Simulation summary

We ran PBE on VTaN2 (P4/mmm, No. 123) (remark: not the ground state; doubtful) and found that its calculated band gap is 0.00 eV.
When ordered Na0.25Li0.75H (Pmmm, No. 47) (biaxial ε∥ = -1.5%, (100) plane) is calculated with GW (G0W0@PBE), the calculated band gap is 5.39 eV.
We ran LDA on ordered Hf0.75Zr0.25O2 (Amm2, No. 38) and found that its calculated band gap is 4.34 eV.
We ran HSE03 on tin monoxide (Cmce, No. 64) (input geometry: Cmca, form 1) and found that its calculated band gap is 1.87 eV. In experiments on SnO (P4/nmm), the band gap is 0.7 eV (indirect, approximate).
When AgW3 (P2/m, No. 10) is calculated with PBEsol, the calculated band gap is 0.00 eV.
When InGaSb2 (P3m1) (-2% biaxial strain in the (0001) plane) is calculated with PBE, the calculated band gap is 0.00 eV. In experiments on unstrained Ga0.5In0.5Sb (alloy, F-43m), the band gap is 0.34 eV.
When wurtzite GaN (P63mc) is calculated with GW (G0W0@PBE), the calculated band gap is 2.93 eV. As measured, it has a band gap of 3.39 eV (300 K).
We ran LDA on TaScBa2O6 (P4/mmm, No. 123) (in the Ba2FeTaO6 lattice) and found that its calculated band gap is 0.92 eV. Measurements on unstrained TaScBa2O6 (Fm-3m) find a band gap of 4.66 eV (powder, diffuse reflectance).
When In4AlGaSe3S3 (Cm) is calculated with HSE06, the calculated band gap is 2.04 eV.
We ran PBE+D3(BJ) on 2H-tungsten diselenide (+1.6% [1-100] uniaxial strain, lateral dimensions fixed) and found that its calculated band gap is 0.85 eV. In the lab, unstrained WSe2 (P63/mmc) shows a band gap of 1.35 eV (295 K, optical absorption and photoresponse).
We ran GW (G0W0@LDA) on LiBaAs (P-6m2) and found that its calculated band gap is 0.79 eV.
When PbCu2GeS4 (I-4, No. 82) (biaxial ε∥ = -2.4%, (001) plane) is calculated with LAK, the calculated band gap is 1.09 eV. Experiment gives unstrained PbCu2GeS4 (phase not stated) a band gap of 1.55 eV (trigonal).
We ran GW (G0W0@PBEsol) on ordered Ga0.5Al0.5As (P3m1, No. 156) and found that its calculated band gap is 1.73 eV.
When GaSc2N3 (P-3m1, No. 164) is calculated with HSEsol, the calculated band gap is 1.85 eV.
We ran LDA on ZrHf2S6 (P-3m1, No. 164) and found that its calculated band gap is 0.61 eV.
When a freestanding sheet of FeMnP2Se6 (in the MnFeP2S6 lattice) is calculated with r2SCAN, the calculated band gap is 1.01 eV.
We ran PBE0@PBE on cubic perovskite strontium zirconate (at p = 2.5 GPa) and found that its calculated band gap is 5.91 eV.
We ran PBE on AlInCuMn (P4mm, No. 99) and found that its calculated band gap is 0.00 eV.
We ran HSEsol on ordered GaP0.5As0.5 (R3m, No. 160) (in the In2PAs lattice) and found that its calculated band gap is 0.00 eV. As measured, unstrained GaP0.5As0.5 (alloy, F-43m) has a band gap of 2.05 eV.
When CrNb3C2N2 (Cm, No. 8) is calculated with PBEsol, the calculated band gap is 0.00 eV.
We ran HSE06 on a sheet of TiSSe (on the lattice of ZrSSe) and found that its calculated band gap is 0.93 eV.
We ran HSE06 on lead selenide (Pm-3m, No. 221) and found that its calculated band gap is 0.00 eV. Experiment gives PbSe (phase not stated) a band gap of 0.27 eV (300 K, at L point).
When Y2Sc2InN5 (R3m) (-0.75% uniaxial strain along [0001]) is calculated with RPBE, the calculated band gap is 0.61 eV.
When Ba2ZrTiO6 (P4/mmm) (started as P4/mmm) is calculated with RPBE, the calculated band gap is 1.85 eV. Experiment gives Ba2ZrTiO6 (alloy, Pm-3m) a band gap of 3.3 eV (diffuse reflectance).